DFT results

| compound | space group | case | functional | remark | result | experimental value |
|---|---|---|---|---|---|---|
| tetragonal Ba2F2Mn2OSe2 | I4/mmm | in the ferromagnetic phase | DFT-PBE | - | largest local magnetic moment (spin contribution) 4.582 μB | - |
| monoclinic HfNiO8Ta2 | P2 | - | DFT-PBE | - | largest local magnetic moment (spin contribution) 1.588 μB | - |
| HfSn3O8 | P2/m | on the lattice of HfTi3O8 | SCAN | - | calculated band gap 3.33 eV | - |
| orthorhombic Fe2GaN3 | Imm2 | (100) biaxial strain, ε = -1.2% | DFT-PBEsol | - | near-Fermi-level density of states (DOS, window half-width ≈ 0.2 eV) 0.547 states/eV per atom; total energy per atom referenced to zero strain 3.125 meV per atom; mean in-plane normal stress in the tension-positive convention -4.279 GPa | - |
| delafossite CuInO2 | R-3m | - | PBE0 | - | calculated band gap 2.25 eV | - |
| orthorhombic InNa | Pmmn | - | PW91 | - | mean atomic volume 28.0 Å³ per atom | InNa (Fd-3m): volume 24.63 Å³/atom (diffraction) |
| GeS | - | isolated sheet, at the lattice parameters of GeSe | MACE-MPA-0 (machine-learned potential) | doubtful: it relaxed to a cell whose proportions differ from the given one's by over 8%; without LO-TO splitting | top zone-centre optical mode 310 cm⁻¹ | - |
| C15 ZrZn2 | Fd-3m | - | DFT-PBEsol | - | mean atomic volume 16.1 Å³ per atom | volume 16.86 Å³/atom (diffraction) |
| trigonal C3Ge4Si | P3m1 | under 1.5 GPa | DFT-PBE | - | mean atomic volume 13.9 Å³ per atom | - |
| rhombohedral AlBiO3 | R-3 | - | SevenNet-0+D3(BJ) (machine-learned potential) | doubtful: it relaxed to a cell whose proportions differ from the given one's by over 8% | enthalpy of formation -2.15 eV atom⁻¹ | - |
| In5Sn | C2/m | +1.5% biaxial strain in the (010) plane | DFT-PBE | - | mean atomic volume 28.2 Å³ per atom | - |
| tetragonal O6PbSrTi2 | P4mm | uniaxial [110] strain of +1.5% | DFT-PBE | - | cell length a 3.952 Å; mass density 6.413 g/cc; ⟨dNN⟩ 2.056 Å; shortest Ti nearest-neighbour distance 1.813 Å; longest Ti bond length in the first coordination shell 1.989 Å | - |
| YBiV2O8 | I-4m2 | +1.5% biaxial strain in the (110) plane | CHGNet 0.3.0 (machine-learned potential) | - | total energy per atom referenced to zero strain 2.218 meV per atom; mean in-plane normal stress in the tension-positive convention 1.655 GPa | - |
| HfNb6N7 | R-3m | - | PET-OMat-S (machine-learned potential) | - | mean atomic volume 11.2 Å³ per atom | - |
| rhombohedral ordered Sc0.5Ga0.25Al0.25N | R3m | under 9 GPa | mBJ | - | electron band mass 0.52 m_0 | - |
| monoclinic IrSi4Ti3 | Pm | uniaxial [001] strain of -3% | DFT-r2SCAN | - | near-Fermi-level density of states (DOS, window half-width ≈ 0.2 eV) 0.473 states/eV per atom | - |
| SrAl4 | I4/mmm | -1.5% uniaxial strain along [001] | DFT-PBE | - | average Poisson strain 0.440 % | - |
| tetragonal BePb2SrTi | P4/nmm | - | PET-OMat-S (machine-learned potential) | without LO-TO splitting | top zone-centre optical mode 379 cm⁻¹ | - |
| orthorhombic B5P6Sc | Amm2 | - | PBE+D3(BJ) | - | mass density 2.550 g/cc; ⟨dNN⟩ 1.900 Å; cell length a 6.224 Å; unit cell dimension b 3.245 Å; c 18.36 Å; ⟨d⟩ from the Sc site to its 3 NNs 2.329 Å | - |
| CuSnO2 | - | sheet, +2.4% biaxial strain in its plane | DFT-PBEsol | doubtful | workfunction 5.32 eV | - |
| rhombohedral CN4Ti4V | R3m | uniaxial [0001] strain of +1% | GFN1-xTB (tight binding) | - | total energy per atom referenced to zero strain 0.967 meV per atom; axial stress under uniaxial loading (tensile positive) 2.826 GPa | - |
| orthorhombic NiO2RbTl | Cccm | - | PBE+U | - | mean atomic volume 19.4 Å³ per atom | - |
| orthorhombic Ba3NbO9Ti2 | Cmmm | - | RPBE | - | calculated band gap 0.00 eV | - |
| orthorhombic O4ScTi3 | Cmmm | - | MACE-MPA-0 (machine-learned potential) | - | bulk modulus B0 214 GPa | - |
| Ba2TiVS6 | P-3m1 | +1% biaxial strain in the (0001) plane | DFT-PBE | - | cell length a 6.855 Å; c 5.642 Å; mass density 4.092 g/cc; ⟨dNN⟩ 2.593 Å; shortest Ba nearest-neighbour distance 3.400 Å; longest Ba bond length in the first coordination shell 3.523 Å | - |
| monoclinic Al7As4P3 | C2 | - | DFT-PBE | - | mean atomic volume 22.3 Å³ per atom | - |
| tetragonal AlLa2O6Sc | P4/mmm | under 2.5 GPa | DFT-PBEsol | without LO-TO splitting | top zone-centre optical mode 771 cm⁻¹ | - |
| In2YAlN4 | P3m1 | +1.5% biaxial strain in the (0001) plane | mBJ | - | calculated band gap 1.69 eV | - |
| Mg3B5C | Amm2 | +2.4% biaxial strain in the (010) plane | vdW-DF-cx | - | near-Fermi-level density of states (DOS, window half-width ≈ 0.2 eV) 0.161 states/eV per atom | - |
| trigonal PdSi2Tl2 | P-3m1 | - | revPBE | doubtful: it includes the strain energy of another functional's geometry | enthalpy of formation 0.22 eV atom⁻¹ | - |
| AlAs | - | (110) biaxial strain, ε = -0.8% | DFT-PBEsol | - | hole eff. mass (directional harmonic avg.) 0.236 m_0 | - |
| Ba2ZrPbO6 | I4/m | +1.6% biaxial strain in the (001) plane | HSE06@PBE | - | calculated band gap 3.73 eV | - |